First-principles data

[r²SCAN+rVV10] rhombohedral cesium gallium antimonide Cs8Ga27Sb19 (space group #146), (12-32)-oriented surface: surface energy σ = 0.7 J m⁻²
[r2SCAN] monoclinic vanadium molybdenum germanide V5MoGe2 (space group #5): volume per atom = 14 Å³ per atom
[r²SCAN+rVV10] orthorhombic ordered Sn0.2Ge0.8Se (space group #62): crystallographic density D_x = 5.48 g/cm³, signed distance to the hull of all other phases (positive above) = 25 meV atom⁻¹, cohesive energy per atom = 3.59 eV/atom
[r2SCAN] triclinic titanium tungsten oxide Ti5WO13 (space group #2): heat of formation = -3.1 eV/atom
[r2SCAN] orthorhombic ordered BeAs0.5P0.5 (space group #19): rigidity modulus = 78 GPa, Young's modulus of elasticity = 181 GPa
[r2SCAN] Na3TaNb2O6 (space group P-6m2): crystallographic density D_x = 6.73 g/cm³, signed distance to the hull of all other phases (positive above) = 20 meV atom⁻¹, cohesive energy per atom = 5.87 eV/atom
[r2SCAN] Be3CoS4 (space group P3m1): rigidity modulus = 57 GPa, Young's modulus of elasticity = 141 GPa
[r2SCAN] rhombohedral chromium zirconium vanadium oxide Cr2ZrVO6 (space group #146) (remark: the magnetic order is undecided): net magnetization = 0.0 μB per atom
[r²SCAN+rVV10] B6O7N5H11 (space group P21), (10-1) surface: surface energy σ = 0.5 J m⁻²
[r2SCAN] hexagonal intermetallic Mg2Zn3Ga (space group #194): volume per atom = 16 Å³ per atom
[isotropic Eliashberg theory in PBEsol] LiSc2O3 (space group P-3m1): isotropic Eliashberg T_c = 14.4 K
[r2SCAN] rhombohedral As2Te2Se (space group #166), carriers: electrons, per-atom: 0.05: r2SCAN superconducting T_c for n-type doping of 0.05 electrons/atom = 15.1 K, T_c (anisotropic, r2SCAN, 0.05 e⁻/atom doping) = 15.4 K, e-ph coupling parameter for 0.05 excess electrons per atom using the r²SCAN functional = 2.11, r2SCAN logarithmically averaged phonon energy ħω_log with 0.05 added electrons per atom = 7.0 meV
[r2SCAN] rhombohedral scandium indium sulfide ScIn3S6 (space group #146), (0001)-oriented surface: surface energy σ = 0.3 J m⁻²
[r2SCAN] spinel cadmium thioaluminate: volume per atom = 20 Å³ per atom [measured: CdAl2S4 (I-4): volume = 22.82 Å³/atom (diffraction)]
[Boltzmann equation in r²SCAN] ZnGa2GeN4 (space group I-42m), temperature: 300, grain: 1: Tr(κ_L)/3 at room temperature from DFT (r2SCAN) and the Boltzmann transport equation = 88.59 W m-1 K-1, lattice contribution to the thermal conductivity along the least conducting axis at room temperature, calculated by solving the BTE with the r²SCAN functional = 86.92 W m-1 K-1, r2SCAN Boltzmann-transport lattice thermal conductivity anisotropy (highest/lowest direction) at room temperature = 1.06, average relative linewidth ⟨Γ/ω⟩ at room temperature from the r2SCAN phonon Boltzmann equation = 0.39 %, wave-like tunneling fraction of the lattice thermal conductivity at room temperature from the Boltzmann transport equation with r2SCAN = 0.20 %, r2SCAN-BTE mean phonon thermal conductivity κ_ph at room temperature with 1 nm grains = 1.51 W m-1 K-1
[r2SCAN] orthorhombic intermetallic TiW3 (space group #71), (011)-oriented surface: surface energy σ = 3.3 J m⁻²